Calculated properties

- intermetallic Ho3Mg3RhGa2 [P-62m], element: H: the filling of voids (a learned potential's choice of filling) H atoms taken up per formula unit 3
- Sc6Ni16Si7 [Fm-3m]: PBEsol, at 300 K with vibrations volume at 300 K with vibrations by PBEsol 12.61 Å³ per atom
- ordered Hg0.8Cd0.2O [C2]: HSE06+D3 volume 15.5 Å³/atom
- Li2CoO3 (lithium cobalt oxide) [C2/m]: r²SCAN+U volume 8.5 Å³/atom
- KMnGa2As (potassium manganese gallium arsenide) [P4/nmm]: r2SCAN largest atomic moment 4.10 μB, magnetisation 0.00 T, size of the spin polarisation at Fermi level 0.0 %, lead of parallel spins over the best other order -321 meV per magnetic atom
- Sb2Te2Se [P-3m1]: HSE06 theoretical band gap 0.45 eV; vs lab value: Sb2Te2Se (alloy, R-3m): band gap 0.42 eV (98 K, FTIR)
- Gd2ZnS4 [Fd-3m]: PBE net moment 0.00 μB/atom
- KTaN2 (potassium tantalum nitride) [I-42d]: r²SCAN+rVV10 volume 18.1 Å³/atom
- BaZrSi3O9 [P-6c2]: r2SCAN density 3.78 g/cm³, energy above competing phases -10 meV/atom, cohesive energy 6.67 eV/atom; vs lab value: density 3.82 g/cm³ (bazirite, given as specific gravity)
- zinc cyanamide (ZnCN2) [P63/mmc]: r2SCAN volume 10.6 Å³/atom; vs lab value: ZnCN2 (I-42d): volume 13.16 Å³/atom (293 K, diffraction)
- mullite-type Bi2Fe4O9: r²SCAN+rVV10 largest atomic moment 3.79 μB, magnetisation 0.00 T; vs lab value: ordered moment 3.73 μB (single crystal, for Fe, 15 K, single-crystal neutron diffraction)
- LiFeF4 [C2]: PBE density 3.51 g/cm³, energy above competing phases 36 meV/atom, cohesive energy 4.28 eV/atom